Compound & Symmetry & Case & Method & Remark & Result & measured \\
\hline
Fe$_{2}$AlB$_{2}$ MAB phase & - & ++− spin pattern & WC & - & DOS near E$_{F}$ (about ±0.4 eV) 0.616 states/eV per atom; degree of spin polarisation around E$_{F}$ -3.68 %; maximum site-projected spin moment 1.042 μ_B; relative energy ΔE (FM start = 0) 37.66 meV per Fe atom & Fe2AlB2 (Cmmm): ordered moment 1.3 μB (for Fe, at 8 K, by neutron diffraction, on a powder) \\
BaLuP$_{2}$O$_{8}$ & P$\bar{3}$m1 & - & DFT-HSE06 & - & DOS near E$_{F}$ (about ±0.4 eV) 0.638 states/eV per atom & - \\
Y7Ni2TeSe & Imm2 & +1% uniaxial strain along [001] & DFT-HSE06 & doubtful: the average over energy may be far from the value at the Fermi level itself, and can even change the other way & DOS near E$_{F}$ (about ±0.4 eV) 0.639 states/eV per atom & - \\
Mn$_{5}$Ge$_{2}$ (manganese germanide) & C2/c & - & BLYP & - & DOS near E$_{F}$ (about ±0.4 eV) 1.100 states/eV per atom; degree of spin polarisation around E$_{F}$ -18.65 %; maximum site-projected spin moment 3.211 μ_B & Mn5Ge2 (κ): ordered moment 2.02 μB (for Mn, second Mn sublattice) \\
SrMg$_{2}$Ir$_{4}$Si$_{4}$ (strontium magnesium iridium silicide) & I$\bar{4}$2m & -3% strain applied along the [100] axis & DFT-HSE06 & - & DOS near E$_{F}$ (about ±0.4 eV) 0.320 states/eV per atom & - \\
Hf$_{4}$MoSi$_{3}$ (hafnium molybdenum silicide) & I4/mcm & - & DFT-PBEsol & - & DOS near E$_{F}$ (about ±0.4 eV) 0.545 states/eV per atom & - \\
Nb$_{3}$AlN$_{2}$ (niobium aluminum nitride) & P6$_{3}$/mmc & - & SCAN+rVV10 & - & DOS near E$_{F}$ (about ±0.4 eV) 0.570 states/eV per atom & - \\
BaVS2H & P4/mmm & - & DFT-r2SCAN & - & DOS near E$_{F}$ (about ±0.4 eV) 0.434 states/eV per atom; maximum site-projected spin moment 1.856 μ_B & - \\
Ti$_{7}$Ga$_{2}$O$_{6}$ (titanium gallium oxide) & C2/m & - & DFT-HSE06 & - & DOS near E$_{F}$ (about ±0.4 eV) 0.236 states/eV per atom & - \\
intermetallic VAg$_{5}$ & P2/m & under 1.5 GPa pressure & DFT-PBEsol & - & DOS near E$_{F}$ (about ±0.4 eV) 0.625 states/eV per atom; maximum site-projected spin moment 2.496 μ_B & - \\
intermetallic TiNbMoCu & Pmmm & (001) biaxial strain, ε = +0.5% & DFT-r2SCAN & - & DOS near E$_{F}$ (about ±0.4 eV) 0.839 states/eV per atom; E(ε) − E(0) 0.549 meV atom⁻¹; average of the two in-plane principal stresses (tension taken as positive) 1.259 GPa & - \\
Ga$_{5}$Sb$_{3}$N$_{7}$As & P3m1 & - & DFT (LDA) & - & DOS near E$_{F}$ (about ±0.4 eV) 0.302 states/eV per atom & - \\
intermetallic WMo$_{11}$ & Immm & - & DFT-PBEsol & - & DOS near E$_{F}$ (about ±0.4 eV) 0.638 states/eV per atom & - \\
Ta2Pt3S4Se6 & P3m1 & - & HSE06+D3(BJ) & - & DOS near E$_{F}$ (about ±0.4 eV) 0.217 states/eV per atom & - \\
Hf$_{2}$MoSiC$_{4}$ & P3m1 & P3m1 site ordering, fraction of unlike pairs = 10% & SOGGA11 & - & DOS near E$_{F}$ (about ±0.4 eV) 0.274 states/eV per atom & - \\
Ge$_{9}$C$_{7}$ & P3m1 & - & DFT-HSE06 & - & DOS near E$_{F}$ (about ±0.4 eV) 0.185 states/eV per atom & - \\